First-principles data

| Formula | Symmetry | System | Theory | Remark | Maximum zone-center phonon frequency (no LO-TO splitting) [1/cm] | observed |
|---|---|---|---|---|---|---|
| magnesium metastannate (MgSnO$_{3}$) | P2$_{1}$/m, no. 11 | -2.4% strain applied along the [010] axis | PBEsol | without LO-TO splitting | 702 | - |
| Mg$_{2}$ZnCu$_{2}$O$_{5}$ | Imm2, no. 44 | - | MACE-MPA-0 (machine-learned potential) | without LO-TO splitting | 500 | - |
| Ca$_{4}$N$_{2}$ClI | R-3m, no. 166 | - | r2SCAN | without LO-TO splitting | 492 | - |
| Cu$_{4}$ZrTe$_{4}$ | I-42m, no. 121 | - | r2SCAN | without LO-TO splitting | 250 | - |
| TiAu$_{4}$ | I4/m, no. 87 | -1.5% strain applied along the [100] axis | EAM (force field) | without LO-TO splitting | 191 | - |
| Pd$_{6}$Au$_{2}$Zn$_{3}$Cd | I4mm, no. 107 | - | SevenNet-0 (machine-learned potential) | doubtful: it relaxed to a cell whose proportions differ from the given one's by over 8%; without LO-TO splitting | 178 | - |
| GaAl$_{3}$N$_{2}$P$_{2}$ | P3m1, no. 156 | +4.5% isotropic strain within the (0001) plane | LDA | without LO-TO splitting | 688 | - |
| CsRbAu$_{2}$F$_{8}$ | Imm2, no. 44 | - | PBEsol | without LO-TO splitting | 586 | - |
| Pd$_{3}$Cd | Pm-3m, no. 221 | - | HISS | without LO-TO splitting | 198 | - |
| Ga$_{3}$Al$_{4}$N$_{7}$ | R3m, no. 160 | - | r2SCAN | without LO-TO splitting | 857 | - |
| CeCoGe3 | I4mm | -0.5% uniaxial strain along [100] | PBEsol | without LO-TO splitting | 316 | - |
| orthorhombic lanthanum lutetium oxide | - | -1% strain applied along the [100] axis | r2SCAN | without LO-TO splitting | 640 | - |
| Li$_{2}$AlGaI$_{8}$ | C2, no. 5 | +0.75% strain applied along the [001] axis | r2SCAN | without LO-TO splitting | 339 | - |
| Cd$_{2}$Zn$_{2}$S$_{3}$Te | R3m, no. 160 | (0001)-plane biaxial strain: -3%, cell clamped out of plane | PBEsol | without LO-TO splitting | 347 | - |
| magnesium metagermanate (MgGeO$_{3}$) | P2$_{1}$/m, no. 11 | +2.4% isotropic strain within the (001) plane | HSE06+D3 | without LO-TO splitting | 854 | unstrained MgGeO3 (R-3): highest zone-centre phonon = 719 cm⁻¹ (powder, 293 K, Raman spectroscopy) |
| Cs$_{2}$CaH$_{2}$F$_{2}$ | I4/mmm, no. 139 | - | HSE06 | without LO-TO splitting | 901 | - |